{"compound": "Rb₃W₂Cl₉", "space_group": "P6₃/mmc, #194", "method": "HSE06", "high-frequency relative permittivity": 3.11, "refractive index (RI)": 1.76, "linear birefringence": 0.150, "sub-gap reflectivity R": 0.076, "electronic polarizability αe [Å³ per formula unit]": 37.3}
{"compound": "diphosphorus pentoxide (P₂O₅)", "space_group": "Fdd2, #43", "method": "r2SCAN", "frequency of the highest phonon mode [cm^-1]": 1410, "maximum longitudinal phonon frequency at the Gamma point [cm^-1]": 1410, "average phonon frequency ⟨ω⟩ [cm^-1]": 569, "Debye characteristic temperature from the first moment of the phonon spectrum [K]": 1092, "widest gap in the phonon density of states [cm^-1]": 176, "ZPE [meV atom⁻¹]": 105.8, "lab value": "P2O5 (amorphous): Debye temperature = 307 K (from elastic constants)"}
{"compound": "BaSrMgBi₂", "space_group": "Cmc2₁, #36", "method": "HSE06+SOC", "undoped electrical conductivity over relaxation time along the c axis at 300 K [×10¹⁸ per Ω m s]": 0.0024, "undoped electrical conductivity over relaxation time along the c axis at 600 K [×10¹⁸ per Ω m s]": 0.12, "undoped electrical conductivity over relaxation time along the c axis at 900 K [×10¹⁸ per Ω m s]": 0.55}
{"compound": "CeTi₂O₆", "space_group": "C2/c, #15", "method": "r2SCAN", "average volume per atom [A^3/atom]": 11.8, "lab value": "volume = 12.28 Å³/atom (diffraction)"}